InGaO3 (R-3c) by r²SCAN → mean atomic volume 10.7 Å3/atom [lab value: InGaO3 (P63/mmc): volume 11.42 Å³/atom (diffraction)]
Ga₂AlSb₃ (No. 44), at 6 GPa by PET-MAD-S 1.6+D3(BJ) (machine-learned potential) → mean atomic volume 26.1 Å3/atom
IrCo₃GeSi₃ (No. 146), at 7.5 GPa by PBEsol → mean atomic volume 11.3 Å3/atom
CaGa₂C₂ (No. 10) by WC → mean atomic volume 14.6 Å3/atom
Ba3ZrTi2O9 (Amm2), +2% biaxial strain in the (001) plane by r²SCAN → mean atomic volume 13.9 Å3/atom
γ''-iron mononitride by PBE → mean atomic volume 9.5 Å3/atom [lab value: volume 9.99 Å³/atom (diffraction)]
Lu (lutetium) (No. 194) by PBE → mean atomic volume 29.2 Å3/atom [lab value: volume 29.50 Å³/atom (diffraction)]
CSi2O6 (C222) by PBEsol → mean atomic volume 11.7 Å3/atom
WNb₂C₃ (No. 164), at 10 GPa by PBE → mean atomic volume 10.7 Å3/atom
Mg2SO (P4/mmm) by PBE → mean atomic volume 14.1 Å3/atom
CaTaNbO₆ (No. 216) by MACE-MPA-0+D3(BJ) (machine-learned potential) → mean atomic volume 13.9 Å3/atom
PdAuAgIn (No. 216), -1.5% biaxial strain in the (111) plane by MACE-MPA-0 (machine-learned potential) → mean atomic volume 17.8 Å3/atom
Ga₄AlP₅ (No. 160) by GFN1-xTB (tight binding) → mean atomic volume 22.3 Å3/atom
CeAlGe (I41md), -3% uniaxial strain along [100] by PBEsol → mean atomic volume 21.3 Å3/atom
Zr2Ga3Al3 (I-4m2), +0.8% biaxial strain in the (001) plane by PBEsol → mean atomic volume 17.0 Å3/atom
ZnCdNi₄O₈ (No. 119) by PET-OMat-S (machine-learned potential) → mean atomic volume 10.9 Å3/atom
Sr₃CoIrO₆ (No. 167), +4.5% biaxial strain in the (0001) plane by CHGNet 0.3.0 (machine-learned potential) → mean atomic volume 14.6 Å3/atom
PtCoGeSi (No. 26) by MACE-MPA-0 (machine-learned potential) → mean atomic volume 14.2 Å3/atom
HfTi₃Si₄ (No. 6), -1.2% biaxial strain in the (001) plane by PET-OMat-S (machine-learned potential) → mean atomic volume 15.3 Å3/atom
Zr₃Ni₅Si₈ (No. 25), at 2 GPa by vdW-DF → mean atomic volume 14.6 Å3/atom
Y₃CrO₆ (No. 36) by PBE+U → mean atomic volume 13.3 Å3/atom
BaSrMn2O6 (P-6m2), no spin by PBEsol → mean atomic volume 12.3 Å3/atom
Sn₃SiO₈ (No. 65), +1% biaxial strain in the (100) plane by PBE+D3(BJ) → mean atomic volume 11.5 Å3/atom
Sc₂Sb₂S₃Te₃ (No. 8) by PBE+D3(BJ) → mean atomic volume 26.7 Å3/atom
In₂GaPAs₂ (No. 115) by PET-MAD-S 1.6+D3(BJ) (machine-learned potential) → mean atomic volume 25.2 Å3/atom
SnZrO₃ (No. 221) by PBE → mean atomic volume 14.7 Å3/atom
SnCdO₂ (No. 99), at 1.5 GPa by CHGNet 0.3.0+D3(BJ) (machine-learned potential) → mean atomic volume 15.1 Å3/atom
TiMoN₂ (No. 194) by PET-OMat-S (machine-learned potential) → mean atomic volume 9.9 Å3/atom
rock-salt titanium carbide (No. 225), -1% uniaxial strain along [001] by PBEsol → mean atomic volume 9.9 Å3/atom [lab value: unstrained TiC (Fm-3m): volume 10.13 Å³/atom (diffraction)]
Fe₅Co₂ (No. 69), +2.4% biaxial strain in the (001) plane by PET-OMat-S (machine-learned potential) → mean atomic volume 11.8 Å3/atom
RuPd (No. 123) by SevenNet-0 (machine-learned potential) (remark: doubtful: it relaxed to a cell whose proportions differ from the given one's by over 8%) → mean atomic volume 14.7 Å3/atom
β-copper(I) chloride, +3% biaxial strain in the (0001) plane by LDA → mean atomic volume 18.6 Å3/atom [lab value: unstrained CuCl (P63mc): volume 21.25 Å³/atom (diffraction)]